| Formula | Symmetry | Functional | Computed band gap [eV] | lab value |
|---|---|---|---|---|
| h-BN | #194 | HSE06 | 5.52 | band gap 6.4 eV (hexagonal, approximate) |
| cubic CsCdBr$_{3}$ | - | HSE06 | 1.94 | CsCdBr3 (P63/mmc): optical gap 4.1 eV (experimental value quoted from earlier work) |
| ScFe4Al8 | I4/mmm | r2SCAN | 0.00 | - |
| Be$_{4}$Te$_{3}$Se | #31 | HSE06 | 3.07 | - |